1. MoRu2Al (space group Fm-3m), Re substituting for Mo (Re_Mo), substitution level 1/8: PBEsol length of lattice vector a 6.053 Å, avg. dopant–NN distance (8 neighbors) 2.619 Å, volume change per atom -0.099 %
2. TaMoN2 (space group P-3m1), Sn substituting for Mo (Sn_Mo), substitution level 1/9: PBEsol length of lattice vector a 2.889 Å, lattice parameter c 5.766 Å, avg. dopant–NN distance (6 neighbors) 2.285 Å, volume change per atom 2.028 %
3. FeSi-type RuSi (space group P213), Ni substituting for Ru (Ni_Ru), substitution level 1/32: PBE length of lattice vector a 4.729 Å, avg. dopant–NN distance (13 neighbors) 2.675 Å, volume change per atom -0.434 %
4. ordered Sn0.5Si0.5 (space group Pmma): PBE length of lattice vector a 4.285 Å, b lattice parameter 4.208 Å, lattice parameter c 12.22 Å, D_calc 4.425 g/cc, average nearest-neighbor distance ⟨d_NN⟩ 2.576 Å, closest contact distance among atoms other than hydrogen 2.453 Å
5. SrPb3S2Se2 (space group R-3m), K substituting for Sr (K_Sr), substitution level 1/4: PBEsol length of lattice vector a 4.257 Å, lattice parameter c 41.87 Å, avg. dopant–NN distance (6 neighbors) 3.172 Å, volume change per atom -0.326 %
6. MnCoB2 (space group Pmn21): PBEsol length of lattice vector a 3.010 Å, b lattice parameter 5.220 Å, lattice parameter c 3.974 Å, D_calc 7.204 g/cc, average nearest-neighbor distance ⟨d_NN⟩ 1.959 Å, shortest interatomic distance 1.821 Å
7. MgGeO3 ilmenite, Ag substituting for Mg (Ag_Mg), substitution level 1/8: PBE length of lattice vector a 5.036 Å, lattice parameter c 14.09 Å, avg. dopant–NN distance (6 neighbors) 2.267 Å, volume change per atom 2.200 %
8. Bi2O2Se (space group I4/mmm), Sb substituting for Se (Sb_Se), substitution level 1/5: PBE length of lattice vector a 3.936 Å, lattice parameter c 12.65 Å, avg. dopant–NN distance (20 neighbors) 3.619 Å, volume change per atom 2.451 %
9. hexagonal Laves phase YOs2: r²SCAN length of lattice vector a 5.267 Å, lattice parameter c 8.930 Å; vs experiment: a = 5.307, c = 8.79 Å (hexagonal Laves C14, MgZn2-type, 300 K, powder XRD)
10. Ba2SrZr3O9 (space group P-3m1): PBE length of lattice vector a 5.964 Å, lattice parameter c 7.298 Å
11. Mo3ReSe8 (space group Pmm2), Bi substituting for Mo (site 1 of 3), 1 in 6: PBE+D3(BJ) length of lattice vector a 3.410 Å, b lattice parameter 12.38 Å, lattice parameter c 5.837 Å, avg. dopant–NN distance (6 neighbors) 2.761 Å, volume change per atom 4.723 %
12. Sn3PtSe8 (space group C2/m): rev-vdW-DF2 length of lattice vector a 11.77 Å, b lattice parameter 7.669 Å, lattice parameter c 6.649 Å, D_calc 6.546 g/cc, average nearest-neighbor distance ⟨d_NN⟩ 2.617 Å, lattice parameter β (conventional cell) 90.08 degrees
13. Ga4Se3S (space group P3m1), Si substituting for Ga (site 3 of 4), 6.25% Si: PBE+D3(BJ) length of lattice vector a 3.739 Å, lattice parameter c 15.70 Å, avg. dopant–NN distance (4 neighbors) 2.390 Å, volume change per atom -0.655 %
14. ordered WSe1.25Te0.75 (space group P3m1): PBE+D3(BJ) length of lattice vector a 3.355 Å, lattice parameter c 26.26 Å
15. Pt2ZnCoO4 (space group P2/m): PBEsol length of lattice vector a 5.038 Å, b lattice parameter 2.817 Å, lattice parameter c 6.239 Å
16. Al2ScInN4 (space group R3m), Hg substituting for In, 1 in 4: PBEsol length of lattice vector a 3.062 Å, lattice parameter c 30.16 Å, avg. dopant–NN distance (6 neighbors) 2.364 Å, volume change per atom 0.900 %
17. CoNiSi2, (110)-oriented film, t_film ≈ 9 Å, surface ∥ parent {110}_tet: PBE length of lattice vector a 4.415 Å, b lattice parameter 4.745 Å, average nearest-neighbor distance ⟨d_NN⟩ 2.309 Å, thickness between the outermost atoms 6.700 Å
18. NbSSe (space group P63mc): PBE+D3(BJ) length of lattice vector a 3.361 Å, lattice parameter c 12.30 Å, D_calc 5.631 g/cc, average nearest-neighbor distance ⟨d_NN⟩ 2.507 Å, average interlayer spacing 6.148 Å
19. ordered Ga0.2Al0.8Sb (space group Imm2): r²SCAN length of lattice vector a 4.370 Å, b lattice parameter 21.83 Å, lattice parameter c 6.169 Å, D_calc 4.438 g/cc, average nearest-neighbor distance ⟨d_NN⟩ 2.670 Å, mean Al–neighbor distance (4 nearest neighbors) 2.676 Å
20. ordered Sn0.25Si0.25Ge0.5 (space group P3m1): PBEsol length of lattice vector a 4.115 Å, lattice parameter c 6.792 Å, D_calc 4.870 g/cc, average nearest-neighbor distance ⟨d_NN⟩ 2.472 Å, closest contact distance among atoms other than hydrogen 2.416 Å
21. WMoS2Te2 (space group P3m1), As substituting for S (next to 3 W), 25% As: rVV10 length of lattice vector a 3.418 Å, avg. dopant–NN distance (3 neighbors) 2.575 Å, volume change per atom 0.995 %
22. ordered Ge0.5Si0.5O2 (space group Cmmm), Ga substituting for Si (Ga_Si), substitution level 1/4: PBE length of lattice vector a 6.230 Å, b lattice parameter 6.231 Å, lattice parameter c 2.842 Å, avg. dopant–NN distance (6 neighbors) 1.960 Å, volume change per atom 3.687 %
23. Si2CGe (space group R3m), P substituting for Ge (P_Ge), substitution level 1/7: PBE length of lattice vector a 3.442 Å, lattice parameter c 17.76 Å, avg. dopant–NN distance (4 neighbors) 2.254 Å, volume change per atom -0.539 %
24. VO2, (100)-oriented film, approximately 11 Å thick: LDA length of lattice vector a 2.723 Å, b lattice parameter 4.534 Å, average nearest-neighbor distance ⟨d_NN⟩ 1.825 Å, thickness between the outermost atoms 11.01 Å
25. BaAlBO3F2 (space group P-62c): r²SCAN length of lattice vector a 4.888 Å, lattice parameter c 9.346 Å; vs experiment: a = 4.888, c = 9.403 Å (single crystal, 296 K, single-crystal X-ray diffraction)
26. PtNi3Si4 (space group Pmc21), Sn substituting for Si (site 2 of 4), 12.5% Sn: PBE length of lattice vector a 3.442 Å, b lattice parameter 11.63 Å, lattice parameter c 5.434 Å, avg. dopant–NN distance (8 neighbors) 2.675 Å, volume change per atom 4.676 %
27. WMoSSe3 (space group P3m1): rev-vdW-DF2 length of lattice vector a 3.269 Å, lattice parameter c 12.88 Å
28. GaS, Si substituting for Ga (Si_Ga) in a sheet, substitution level 1/18: PBEsol length of lattice vector a 3.565 Å, thickness between the outermost atoms 4.668 Å, avg. dopant–NN distance (4 neighbors) 2.248 Å, change in the in-plane area per atom -0.180 %
29. ordered Cd0.5Zn0.5Se (space group R3m): PBE length of lattice vector a 4.202 Å, lattice parameter c 20.77 Å
30. Pt5PdSi3 (space group C2), Co substituting for Pd, 1 in 4: PBE length of lattice vector a 12.73 Å, b lattice parameter 5.623 Å, lattice parameter c 4.083 Å, avg. dopant–NN distance (10 neighbors) 2.655 Å, volume change per atom -1.037 %
31. InGaPAs (space group P3m1): PBEsol length of lattice vector a 4.070 Å, lattice parameter c 6.696 Å
32. Cs2SnBr3I3 (space group Fmm2): PBEsol length of lattice vector a 11.14 Å, b lattice parameter 11.24 Å, lattice parameter c 11.34 Å, D_calc 4.699 g/cc, average nearest-neighbor distance ⟨d_NN⟩ 3.002 Å, mean Cs–neighbor distance (12 nearest neighbors) 3.977 Å